First-principles data

With r2SCAN meta-GGA, we obtain for ZrSnO4 (space group Pmma) an enthalpy of formation of -2.55 eV per atom. With DFT (PBEsol), we obtain for ordered Sc0.2In0.4Al0.4N (space group R3m) a bulk modulus B0 of 158 GPa. With MACE-MPA-0 (machine-learned potential), we obtain for InGa3As3Sb (space group Cm) a mean atomic volume of 26.7 Å^3/atom. With DFT-LDA, we obtain for a (11-20)-oriented SnPbSTe surface (space group R3m) (6.6-Å-thick slab) a surface formation energy of 0.52 J m-2. Calculations on a (111)-oriented Si-I surface (6.3 Å layer with hydrogen surface passivation) with rSCAN yield a CBM depth below vacuum of 3.48 eV. Calculations on neutral interstitial germanium (Ge_i) in ordered Sn0.75Ge0.25SSe (space group P-3m1) (36-atom supercell, referenced to the pure elements) with rev-vdW-DF2 yield a formation energy of 0.37 eV. Calculations on ullmannite (NiSbS) with DFT (PBE) yield an a-axis lattice constant of 5.956 Å. In experiments on it, a = 5.9 Å (pyrite-like). Calculations on gallium on the silicon site (GaSi) in Ti5Si3 (space group P6_3/mcm) (substituted fraction x = 1/12) with DFT (PBEsol) yield a substitution energy of 0.95 eV. With DFT (PBE), we obtain for antimony on the silicon site (SbSi) in willemite-II Si3N4 (with 8.33% antimony) an a-axis lattice constant of 6.601 Å, a mean distance between the dopant and its 4 nearest neighbours of 2.102 Å and an atomic volume change ΔΩ/Ω0 of 5.293 %. With DFT (PBEsol), we obtain for HoN (space group Fm-3m) a mean atomic volume of 13.7 Å^3/atom. Experiment gives it a volume of 14.44 Å³/atom (diffraction). With DFT (PBEsol), we obtain for the (100) surface of Al4N3F3 (space group C2) (16.2 Å film) a theoretical electronic band gap of 1.68 eV. With B3LYP, we obtain for ordered In0.5Ga0.5Se0.75Te0.25 (space group P1) (with +1% equibiaxial strain parallel to (100) in the ordered crystal's frame) a theoretical width of the largest electronic gap close to EF of 1.163 eV and a theoretical electronic gap between occupied and empty levels of 1.163 eV.